Simulation summary

| crystal | symmetry | system | experimental value | functional | remark | maximum zone-center phonon frequency (no LO-TO splitting) [cm⁻¹] |
|---|---|---|---|---|---|---|
| ordered HgSe0.75Te0.25 | R3m, no. 160 | +2.4% biaxial strain in the (11-20) plane | - | Stillinger-Weber (force field) | without LO-TO splitting | 207 |
| Cu3O | P6322, no. 182 | - | - | DFT-PBEsol | without LO-TO splitting | 373 |
| Cu2CdSiSe4 | Pmn21 | - | - | SevenNet-l3i5 (machine-learned potential) | without LO-TO splitting | 388 |
| CdK2Se4Si | I-42m, no. 121 | on the lattice of Ag2CdSiSe4 | - | DFT-r2SCAN | without LO-TO splitting | 476 |
| Al3Pt2Y | P6/mmm, no. 191 | - | - | vdW-DF3-opt2 | without LO-TO splitting | 463 |
| Ti4PtCu | P4/mmm | on the lattice of Ti4PtAg | - | DFT-r2SCAN | without LO-TO splitting | 289 |
| Cd2HgZn3O6 | P3m1 | on the lattice of Mg2HgZn3O6 | - | DFT-PBEsol | without LO-TO splitting | 640 |
| Cl3Si | R-3, no. 148 | at 2 GPa | - | HSE06+D3 | without LO-TO splitting | 637 |
| CdPbSb2 | I-42d | - | - | DFT-PBEsol | without LO-TO splitting | 161 |
| BiI2PSe2 | Pm, no. 6 | - | - | r²SCAN+D3(BJ) | without LO-TO splitting | 332 |
| CuMoNbTi | F-43m, no. 216 | +1% biaxial strain in the (001) plane, other dimensions held | - | DFT-HSE06 | without LO-TO splitting | 232 |
| ordered Ga0.2In0.8N | I-4m2, no. 119 | - | - | DFT-HSE06 | without LO-TO splitting | 636 |
| C2Eu | I4/mmm, no. 139 | +3% biaxial strain in the (001) plane | unstrained C2Eu (C2/c): highest zone-centre phonon = 1837 cm⁻¹ (powder, Raman) | DFT-HSE06 | without LO-TO splitting | 1915 |
| Hg2In3Li3Te8 | P-4, no. 81 | - | - | DFT-r2SCAN | without LO-TO splitting | 318 |
| KAgTiF6 | P312 | - | - | DFT-r2SCAN | without LO-TO splitting | 589 |
| Hg4S4SeZn | R3m, no. 160 | - | - | MACE-MPA-0 (machine-learned potential) | without LO-TO splitting | 281 |
| PbSSe3Zn3 | Pmm2, no. 25 | on the lattice of PbCd3SSe3 | - | DFT-r2SCAN | without LO-TO splitting | 217 |
| MoSe4Sr | I41/a, no. 88 | - | - | PET-OMat-S (machine-learned potential) | without LO-TO splitting | 339 |
| AlCHf2 | R3m, no. 160 | - | - | DFT-HSE06 | without LO-TO splitting | 619 |
| As2AuGe | C2/m, no. 12 | +3% biaxial strain in the (100) plane | - | MACE-MPA-0 (machine-learned potential) | without LO-TO splitting | 213 |
| F2O6P2Se | P-3, no. 147 | - | - | SevenNet-l3i5+D3(BJ) (machine-learned potential) | without LO-TO splitting | 1005 |
| In3Ni2 | P-3m1, no. 164 | +2% biaxial strain in the (11-20) plane | - | DFT-PBEsol | without LO-TO splitting | 202 |
| AgHf2W | P4/mmm, no. 123 | - | - | DFT-PBEsol | without LO-TO splitting | 169 |
| Pd3W | I4/mmm, no. 139 | +2% uniaxial strain along [110] | - | PET-OMAD-S (machine-learned potential) | without LO-TO splitting | 220 |